DFT results

orthorhombic BaMg2S3 (Immm), neutral barium monovacancy (VBa), 30-atom cell by B3LYP → calculated largest eigenvalue gap in the neighborhood of the Fermi level 3.328 eV, largest local spin magnetic moment μ_spin 0.263 μ_B
hexagonal ZrPtSi (P63mc) by r2SCAN → average volume per atom 17.2 Å³/atom; vs measured: ZrPtSi (Pnma): volume 16.17 Å³/atom (295 K, diffraction)
tetragonal manganese disilicide (I4/mmm) by HISS → magnetization M 0.33 μB per atom
tetragonal Rb4IrO4 (I4/m), neutral oxygen monovacancy (VO), 36-atom cell by HSE06 (remark: not the ground state; doubtful) → calculated largest eigenvalue gap in the neighborhood of the Fermi level 0.549 eV
orthorhombic FrNa2Bi (Pmmn), (100)-oriented surface, 8.2 Å film by r2SCAN → ionisation energy 3.06 eV
trigonal SnGeSe3 (P-31m), bismuth replacing tin (BiSn), 1 in 6 by r2SCAN (remark: doubtful: it includes the strain energy of another functional's geometry) → substitution energy -0.28 eV
tetragonal RbSrSb (P4/nmm), (100)-oriented surface, 5.6 Å film by r2SCAN → electron affinity 1.45 eV
triclinic MnHgC4N4S4 (P1), neutral nitrogen monovacancy (VN), 28-atom cell by r²SCAN+rVV10 → total magnetic moment per cell 7 μ_B, largest local spin magnetic moment μ_spin 4.115 μ_B